DFT results

Calculations on Ni2Hf3Si3 in Cmcm, orthorhombic with DFT-PBEsol yield an energy of formation of -0.94 eV/atom.
Calculations on SmRbS2 in R-3m, rhombohedral with DFT-PBEsol yield a net moment of 1.25 μB/atom.
Calculations on the (11-20) surface of InGaAl2N4 in P3m1 (6.5 Å film) with HSE06@PBE yield a calculated smallest direct gap of 2.448 eV.
Calculations on neutral antisite Al on the As sublattice (next to 3 In and 3 Sc) in AlInScAs3 in P3m1, trigonal (24-atom cell, μ_i = μ_i(pure element)) with PET-OMat-S (machine-learned potential) yield a defect formation energy of 1.88 eV.
With DFT-PBEsol, we obtain for the (0001) alpha-quartz GeO2 surface in P3221, trigonal (5.7 Å slab) an ionization energy of 8.14 eV.
Calculations on a neutral Ti vacancy in C54 TiSi2 in Fddd (36-atom cell, Si-rich) with DFT-PBE (remark: doubtful: it includes the strain energy of another functional's geometry) yield a defect formation energy of 2.15 eV.
Calculations on S substituting for N (site 2 of 3) in Hf3CN2 in P2/m (1 in 8) with rSCAN (remark: doubtful: it includes the strain energy of another functional's geometry) yield a substitution energy of 2.85 eV.
With DFT-r2SCAN, we obtain for WAl5 in P6322 an energy of formation of -0.19 eV/atom.
With DFT-HSE06, we obtain for a neutral S-on-Sn antisite in Janus SnSSe in P3m1 (under +0.8% of biaxial strain in the (0001) plane, 27-atom cell) a calculated widest gap near the Fermi level of 1.652 eV and a calculated gap between filled and empty levels of 1.652 eV. In experiments on SnSSe (alloy, P-3m1), the band gap is 1.59 eV (nanostructure, diffuse reflectance).
With DFT-PBE, we obtain for a B substitutional on Si in β-Si3N4 (1-in-12 replacement) a substitution energy of 2.61 eV.
With DFT-PBEsol, we obtain for a two-dimensional (2D) nanosheet of GaIn2Sb3Te9 a mean distance to the nearest neighbour of 2.904 Å, a height between the outermost atoms of 7.036 Å, a lattice constant a of 7.274 Å, a mean distance from In to its 6 nearest neighbours of 2.987 Å and a mean distance from Ga to its 6 nearest neighbours of 2.883 Å.
Calculations on ordered MoS1.5Te0.5 in P21/m, monoclinic with DFT (LDA) yield a calculated smallest direct gap of 1.175 eV.
With revPBE+D3(BJ), we obtain for the (11-20) ordered InAs0.5Sb0.5 surface in P3m1, trigonal (9.0 Å slab) (remark: doubtful: it includes the strain energy of another functional's geometry) a surface energy of 0.54 J/m2.
With DFT-PBEsol, we obtain for the neutral B interstitial in Zr3CN2 in P-3m1, trigonal (24-atom host supercell) a largest shift of a host atom of 0.459 Å.
With DFT-HSE06, we obtain for the (11-20) AlGaNP surface in P3m1, trigonal (5.2 Å slab) an electron affinity of 3.68 eV.
Calculations on the (100) surface of ZrO2 in Pca21 (7.9 Å film) with DFT-PBEsol (remark: doubtful: a label or description may not fit the structure that was computed) yield a surface energy of 1.37 J/m2. Experimentally, ZrO2 (monoclinic, P21/c) has a mean surface energy of 3.4 J/m² (surface enthalpy, anhydrous surface, averaged over facets, calorimetry on nanoparticles).
Calculations on a Mo substitutional on Ta in Ta2MgO6 in P42/mnm, tetragonal (1-in-8 replacement) with DFT (LDA) yield a net spin moment of the cell of 1 μB and a largest spin moment on one atom of 0.487 μB.
Calculations on the (11-20) AlInZnO4 surface in R3m, rhombohedral (4.9 Å slab) with DFT-PBE yield an ionization energy of 5.71 eV.
Calculations on the (001) surface of ZrGeO4 in I41/a (5.3 Å film) with DFT-PBE yield an ionization energy of 7.19 eV.
With DFT-PBEsol, we obtain for neutral antisite Na on the Bi sublattice in BiNa in P4/mmm, tetragonal (32-atom host supercell, Bi-rich regime) a defect formation energy of 0.87 eV.
With DFT-PBE, we obtain for a neutral Ag vacancy (site 2 of 2) in Ag2GeWSe6 in R3 (30-atom cell, from the pure elements) (remark: doubtful: it includes the strain energy of another functional's geometry) a defect formation energy of 0.32 eV.
Calculations on ordered Zn1.5Cd0.5SnO4 in Pm, monoclinic with DFT-PBE (remark: doubtful: it includes the strain energy of another functional's geometry) yield an energy of mixing from Cd2SnO4 and Zn2SnO4 in the Pbam structure of 37.89 meV/atom.
Calculations on ZnSiCS in R3m with PBE+D3(BJ) yield a volume of 15.4 Å³/atom.
With WC, we obtain for a (010) slab of cotunnite (PbCl2) in Pnma, orthorhombic (9.0 Å slab) (remark: doubtful: it includes the strain energy of another functional's geometry) a surface energy of 0.18 J/m2.